Simulation summary

[PBEsol] tetragonal Li2Mn2PAs (P4mm): net spin moment = 0.00 μB/atom
[r2SCAN] monoclinic Mn2CoSb2O8 (P21/c): net spin moment = 0.00 μB/atom
[PBEsol] orthorhombic MnFe2Pt2Ni7 (Pmm2): net spin moment = 1.22 μB/atom
[PBE] orthorhombic HfTi2VO8 (Pmmm), under uniaxial strain of -2% in the [001] direction: net spin moment = 0.08 μB/atom
[WC] triphylite (lithium iron phosphate), (001)-plane biaxial strain: +1%: net spin moment = 0.57 μB/atom [lab value: unstrained LiFePO4 (orthorhombic olivine, Pnma): saturation moment per atom = 0.6286 μB (single crystal, in a saturating field, 5 K, pulsed-field magnetization)]
[r2SCAN] hexagonal GeV4O7 (P63): net spin moment = 0.78 μB/atom
[rev-vdW-DF2] trigonal Ge2VSbTe5 (P3m1), (0001)-plane biaxial strain: +1.6%: net spin moment = 0.23 μB/atom
[r2SCAN] orthorhombic NaTiSSe (Pmm2), (001)-plane biaxial strain: +3%: net spin moment = 0.25 μB/atom
[PBE] monoclinic CoPdNi2 (C2/m), under uniaxial strain of +2% in the [100] direction: net spin moment = 0.86 μB/atom
[PW91] cubic LiMnF3 (P213) (remark: not the ground state): net spin moment = 1.00 μB/atom
[PBEsol0] orthorhombic NaCoO2 (sodium cobalt oxide) (Pmmn), under uniaxial strain of +2% in the [001] direction: net spin moment = 0.50 μB/atom
[LDA] tetragonal LiMnNbO4 (P4322) (remark: not the ground state): net spin moment = 0.71 μB/atom
[r2SCAN] tetragonal NiFeSe2 (P-4m2) (remark: not the ground state): net spin moment = 0.82 μB/atom
[LDA] monoclinic TaCr5N6 (Cm), ferromagnetic order: net spin moment = 0.00 μB/atom
[vdW-DF-cx] FeTaP2I2 (P-6m2), -0.8% biaxial strain in the (0001) plane: net spin moment = 0.20 μB/atom
[r2SCAN] orthorhombic LaFeTlO4 (Cmme): net spin moment = 0.00 μB/atom